We ran PBEsol on Al8 Hf1 Mn4 Sc1 (space group P4/mmm, No. 123) and found that its cell volume per atom is 14.7 Å³/atom.

We ran PBEsol on Ag3 Cd1 (space group Pm3̄m, No. 221) and found that its cell volume per atom is 17.3 Å³/atom.

We ran PBEsol on As1 Ca1 Mg2 P1 (space group Cmmm, No. 65) and found that its cell volume per atom is 21.8 Å³/atom.

When Ir1 Ru2 W1 (space group Cmcm, No. 63) is calculated with LDA, the cell volume per atom is 13.8 Å³/atom.

When Ca1 Ga3 In1 Ti2 (space group Fmm2, No. 42) is calculated with PET-OMat-S (machine-learned potential), the cell volume per atom is 19.2 Å³/atom.

We ran PBEsol on Mg1 Sc1 Y2 (space group P4mm, No. 99) and found that its cell volume per atom is 26.9 Å³/atom.

When Nb4 Ni1 Zr4 (space group I4/mmm, No. 139) is calculated with PET-OMat-S (machine-learned potential), the cell volume per atom is 19.3 Å³/atom.

In the lab, Cu3 Sb1 Se4 (I-42m) shows a volume of 22.59 Å³/atom (diffraction). When Cu3 Sb1 Se4 (space group Pmm2, No. 25) is calculated with PBEsol, the cell volume per atom is 22.4 Å³/atom.

We ran r²SCAN on Ge2 Ni3 (space group Pmma, No. 51) and found that its cell volume per atom is 12.5 Å³/atom.

When Ir16 Ni1 Pt1 (space group C2/m, No. 12) is calculated with PBEsol, the cell volume per atom is 13.9 Å³/atom.

We ran SCAN+rVV10 on O6 Pb2 Ru1 Ti1 (space group Pm, No. 6) and found that its cell volume per atom is 13.7 Å³/atom.

When N4 U1 W1 (space group P4/mmm, No. 123) is calculated with SevenNet-0 (machine-learned potential), the cell volume per atom is 11.0 Å³/atom.

When S7 Se1 Sn2 Zr2 (space group Pm, No. 6) is calculated with rVV10, the cell volume per atom is 24.0 Å³/atom.

When Al5 Ni1 Rh6 (space group Cmmm, No. 65) is calculated with SevenNet-l3i5 (machine-learned potential), the cell volume per atom is 13.5 Å³/atom.

When S2 Sc3 Se3 Si1 Y3 (space group P1, No. 1) is calculated with PET-MAD-S 1.6 (machine-learned potential), the cell volume per atom is 21.5 Å³/atom.

When Ir1 Rh3 (space group I4/mmm, No. 139) is calculated with PBEsol, the cell volume per atom is 13.6 Å³/atom.

When Sc3Ti2N4 (space group C2/m) is calculated with HSE06, the cell volume per atom is 11.7 Å³/atom.

When BaPtIn2 (space group Cmcm) is calculated with r²SCAN, the cell volume per atom is 27.1 Å³/atom.

We ran N12 on Mg1 Pd2 Sr1 (space group R3̄m, No. 166) and found that its cell volume per atom is 22.5 Å³/atom.

We ran r2SCAN+SOC on Al5 Ta4 (space group I4/mmm, No. 139) and found that its cell volume per atom is 16.3 Å³/atom.

We ran PBEsol on Cu4 In1 Sb1 (space group F4̄3m, No. 216) and found that its cell volume per atom is 15.1 Å³/atom.

When Ge3Si2C (space group P3m1) is calculated with PBEsol, the cell volume per atom is 18.2 Å³/atom.

We ran revTPSS on O1 S1 Si1 (space group I2₁2₁2₁, No. 24) and found that its cell volume per atom is 18.7 Å³/atom.

We ran PET-OMat-S (machine-learned potential) on La2GaN3 (space group C2/c) and found that its cell volume per atom is 15.8 Å³/atom.